## KClO4 (perchlorate of potash) (Pnma, no. 62)
r2SCANh results
static dielectric constant: 5.7
experimental value: static permittivity = 5.9 (orthorhombic)

## spinel cobalt(II,III) sulfide
AM05 results
magnetic moment: 0.00 μB per atom

## TbB4 (terbium tetraboride) (P4/mbm, no. 127)
revPBE+D3 results
volume: 9.9 Å³ per atom
experimental value: volume = 10.22 Å³/atom (diffraction)

## Bi2MoO6 (P21/c, no. 14)
r2SCAN+rVV10 results
formation energy: -1.78 eV per atom

## pyrite FeS2 (Pa-3)
revPBE results
longitudinal speed of sound: 8.03 km/s
transverse speed of sound: 5.12 km/s
Debye temperature: 702 K
experimental value: longitudinal speed of sound = 8.4 km/s (pyrite), transverse speed of sound = 5.01 km/s (from the shear modulus and density), Debye temperature = 630 K (cubic, calorimetric)

## orthorhombic lanthanum scandium oxide
r2SCAN results
volume: 13.3 Å³ per atom
experimental value: volume = 13.31 Å³/atom (diffraction)

## orthorhombic Sb2Se3 (Pnma), on the r2SCAN+rVV10 structure
LC-ωPBE results
theoretical band gap: 5.20 eV
experimental value: band gap = 1.2 eV (300 K)

## rocksalt caesium fluoride (Fm-3m, no. 225)
SCAN results
formation energy: -2.88 eV per atom
experimental value: formation enthalpy = -530.8 kJ/mol (B1, 298 K)

## LiAlSi2O6 (C2/c)
BLYP results
formation energy: -2.88 eV per atom
experimental value: formation enthalpy = -729.4 kcal/mol (α-spodumene)

## Co3Al2Si3O12 (Ia-3d)
vdW-DF2 results
isotropic shear modulus: 79.3 GPa
isotropic Young's modulus: 204 GPa
isotropic Poisson's ratio: 0.283
elastic constant C11: 268 GPa
elastic constant C12: 100 GPa
elastic constant C13: 100 GPa

## NiCr2O4 (nickel(II) chromite) (Fd-3m, no. 227)
HSEsol results
spin moment of Ni: 1.66 μB
spin moment of Cr: 2.41 μB
experimental value: NiCr2O4 (Fddd): ordered moment = 1.83 μB (for Ni, 2 K, neutron powder diffraction), ordered moment = 1.49 μB (for Cr, 2 K, neutron powder diffraction)

## LaSbS2Br2 (P21/c, no. 14)
optB86b-vdW results
lattice constant a: 8.779 Å
lattice constant b: 9.197 Å
lattice constant c: 17.071 Å
cell angle β: 104.54 degrees

## LiNiPO4 (lithium nickel phosphate) (Pnma, no. 62)
PBE results
remark: without LO-TO splitting
highest zone-center phonon: 1070 cm⁻¹

## downeyite (selenious anhydride)
SCAN results
theoretical least direct gap: 4.25 eV

## CuSe3Br (Pmna, no. 53)
HSE06 results
theoretical least direct gap: 2.45 eV

## Eu3In2P4 (Pnnm, no. 58)
PBEsol results
magnetic moment: 2.32 μB per atom